- Sn5BiSe6 (space group C2/m): DFT-PBEsol theoretical band gap 0.0 eV
- RhAl3S6 (space group R-3, no. 148), (11-20) surface, 9.0 Å film: HISS theoretical band gap 1.9 eV
- Ti2Pd3Ag (space group P4/mmm, no. 123): DFT-r2SCAN theoretical band gap 0.0 eV
- W6Ag (space group R-3, no. 148), (10-10) surface, 6.9 Å film: mTASK theoretical band gap 0.0 eV
- Al11InP2Sb10 (space group Amm2, no. 38): N12-SX theoretical band gap 1.5 eV
- NbTe2 (space group Cm): HSE06+D3(BJ) theoretical band gap 0.0 eV; vs experimental value: NbTe2 (C2/m): band gap = 0 eV (a metal, no gap)
- Pt3GeBi5 (space group P31m, no. 157), (10-10) surface, 17.1 Å film: DFT-HSE06 theoretical band gap 0.0 eV
- SiP (silicon phosphide) (space group R-3m, no. 166): HISS theoretical band gap 1.5 eV; vs experimental value: SiP (Cmc21): band gap = 1.71 eV
- AgAl3In2Se8 (space group P-4): GW (G0W0@PBEsol) theoretical band gap 1.5 eV
- ordered Cu2Si0.5Ge0.5 (space group Imma, no. 74): DFT-HSE06 theoretical band gap 0.0 eV
- DyNiSb2 (space group P4/nmm, no. 129): DFT-HSE06 theoretical band gap 0.0 eV
- La2Ir2RuNi (space group C2/m): vdW-DF-C09 theoretical band gap 0.0 eV
- CoSeS (space group P3m1, no. 156), nanosheet, 2 layers: TM theoretical band gap 0.0 eV
- Rb2HfF6 (space group P-3m1), (11-20) surface, 6.1 Å film: DFT (LDA) theoretical band gap 6.6 eV
- Ru4Al5Ge (space group Cmmm): SCAN theoretical band gap 0.0 eV
- HfCo6Zn5, (010)-oriented slab, about 12 Å thick ({110} on the underlying cubic axes), with Hg for the outermost Zn: DFT-HSE06 theoretical band gap 0.0 eV
- Ca3N2 (calcium nitride) (space group C2/m, no. 12): DFT-HSE06 theoretical band gap 2.4 eV; vs experimental value: Ca3N2 (α, anti-bixbyite, Ia-3): band gap = 1.55 eV
- Sr4Ca3Au2 (space group C2/m), (010) surface, 6.2 Å film: DFT-r2SCAN theoretical band gap 0.0 eV
- InAl3P2As2 (space group R3m, no. 160): rev-vdW-DF2 theoretical band gap 1.4 eV
- Lu2O2Se (lutetium oxyselenide) (space group P6_3/mmc, no. 194), (11-20) surface, 5.6 Å film: r²SCAN+D3(BJ) theoretical band gap 2.5 eV
- InGaAl3As3Sb2 (space group C222, no. 21): DFT-HSE06 theoretical band gap 1.5 eV
- BaMnFeAs2 (space group I-4m2, no. 119), (100) surface, 7.9 Å film: DFT-HSE06 theoretical band gap 0.0 eV
- ScAlGe (space group Cmcm): mBEEF theoretical band gap 0.0 eV
- AuCu2NiSn2 (space group C2/m, no. 12), (100) surface, 6.5 Å film: DFT-r2SCAN theoretical band gap 0.0 eV
- NaCl-type cerium monoxide, (110) surface, 12.2 Å film: DFT (LDA) theoretical band gap 0.0 eV
- Zr4AuIn3 (space group P4/mmm, no. 123), (110) surface, 4.4 Å film: DFT-HSE06 theoretical band gap 0.0 eV
- YRu2BP (space group Cmcm, no. 63): optPBE-vdW theoretical band gap 0.0 eV
- Sc2InN3 (space group I4/mmm, no. 139): DD-r²SCANH theoretical band gap 1.7 eV
- Co2Pt2Cu3 (space group C2/m, no. 12), (100) surface, 10.2 Å film: DFT-HSE06 theoretical band gap 0.0 eV
- TiAl2 (space group Pmmn, no. 59), (010) surface, 5.6 Å film: DFT-PBEsol theoretical band gap 0.0 eV
- MoFeRhNi (space group I-4m2, no. 119), (100) surface, 3.6 Å film: PBEsol+DMFT theoretical band gap 0.0 eV
- Co2AuCuN (space group P4/mmm, no. 123): DFT-HSE06 theoretical band gap 0.0 eV